Computed values

We ran DFT-r2SCAN on orthorhombic Rh6CoPt [No. 65] and found that its electronic DOS in a window of about ±0.2 eV centered on the Fermi energy is 1.164 states/eV per atom, its spin polarisation of the electronic states near the Fermi level is -1.00 % and its largest atomic spin magnetic moment is 2.283 Bohr magnetons. When monoclinic C10H6Tl2F4N4 [No. 12] (at a pressure of 3 GPa) is calculated with N12 (remark: doubtful), the directionally averaged hole effective mass (harmonic mean) is 2.227 mₑ. We ran DFT-r2SCAN on rhombohedral In2Ga5P7 [No. 160] (under uniaxial strain of +3% in the [0001] direction) and found that its directionally averaged hole effective mass (harmonic mean) is 0.307 mₑ, its strain energy is 9.083 meV/atom and its longitudinal stress in uniaxial tension (+) or compression (−) is 4.537 GPa. When rhombohedral Mo3IrPtAl3 [No. 146] is calculated with HSE03, the electronic DOS in a window of about ±0.4 eV centered on the Fermi energy is 0.659 states/eV per atom. When LiH4PCO3 [P21/c] (+1.2% uniaxial strain along [010]) is calculated with rVV10, the calculated minimum direct band gap is 5.622 eV. When RhNiCu3Al5 [P4mm] (-2% biaxial strain in the (100) plane) is calculated with WC, the electronic DOS in a window of about ±0.2 eV centered on the Fermi energy is 0.284 states/eV per atom. We ran DFT-r2SCAN on TaNb2Mn3 [I4/mmm] and found that its a-axis lattice constant is 4.312 Å, its c is 18.30 Å, its density is 10.38 g/cc and its average distance from each atom to its closest neighbor is 2.639 Å. When orthorhombic RuGe3O8 [No. 71] is calculated with DFT-PBEsol, the formation energy is -1.6 eV/atom. When InGaAl4P2As4 [C2/m] is calculated with DFT-HSE06 (remark: doubtful: it includes the strain energy of another functional's geometry), the formation energy is -0.2 eV/atom. We ran DFT-r2SCAN on Pt6NiBi [P4/mmm] (remark: doubtful) and found that its formation energy is 0.0 eV/atom. We ran MACE-MPA-0 (machine-learned potential) on hexagonal SrZnSn [No. 187] (remark: without LO-TO splitting) and found that its highest-frequency Γ mode without LO–TO splitting is 178 1/cm. We ran G0W0+BSE on CIn4Cl6O [R3m] (at 1 GPa) and found that its n(589 nm) with excitonic effects is 2.281. We ran DFT-r2SCAN on cubic MoFe3Te4 [No. 215] (remark: doubtful) and found that its mean atomic volume is 26 Å³ per atom. When tetragonal NbPt2Al5 [No. 139] is calculated with DFT (LDA) (remark: doubtful: it includes the strain energy of another functional's geometry), the formation energy is -0.6 eV/atom. When Co4Pt5Zn [P4/mmm] is calculated with DFT (LDA) (remark: doubtful), the magnetocrystalline anisotropy energy (positive for an easy axis) is 0.164 meV/atom and the magnetocrystalline anisotropy energy density (positive for an easy axis) is 2.046 MJ/m³. We ran TPSS on Ru2CoNiSi4 [Cmmm] (+1.5% biaxial strain in the (010) plane) (remark: doubtful: the average over energy may be far from the value at the Fermi level itself, and can even change the other way) and found that its electronic DOS in a window of about ±0.2 eV centered on the Fermi energy is 0.637 states/eV per atom. We ran DFT-PBEsol on CsK2TlCl4 [P2/m] (+0.5% biaxial strain in the (010) plane) and found that its mean atomic volume is 33 Å³ per atom. We ran HSE06+D3(BJ) on TeSe3O8 [Pm] (+2% uniaxial strain along [010]) and found that its calculated minimum direct band gap is 4.833 eV and its median optical transition energy E_med is 8.097 eV. When monoclinic C18H8N4O2 [No. 12] (under uniaxial strain of -1% in the [100] direction) is calculated with r²SCAN+D3(BJ)-ATM, the strain energy is 0.032 meV/atom and the longitudinal stress in uniaxial tension (+) or compression (−) is -0.103 GPa. We ran WC on trigonal CoNi3SiGe [No. 156] (at a pressure of 9 GPa) and found that its electronic DOS in a window of about ±0.2 eV centered on the Fermi energy is 0.548 states/eV per atom. When Hg6S2Se3Te [Pm] is calculated with DFT-PBEsol, the formation energy is -0.2 eV/atom. Experimentally, C6H18B3Cl6N3Si3 (R3c) has a volume of 13.68 Å³/atom (diffraction). When rhombohedral C6H18B3Cl6N3Si3 [No. 161] is calculated with HSE06+D3(BJ), the mean atomic volume is 13 Å³ per atom. When tetragonal PuPt2Si2 [No. 129] ((001) in-plane biaxial strain of +1.5%) is calculated with PBEsol+SOC (remark: not the ground state), the calculated energy band gap is 0.0 eV. We ran DFT-PBEsol on tetragonal Ca4Ti3O10 [No. 139] (at a pressure of 5 GPa) and found that its calculated energy band gap is 1.8 eV.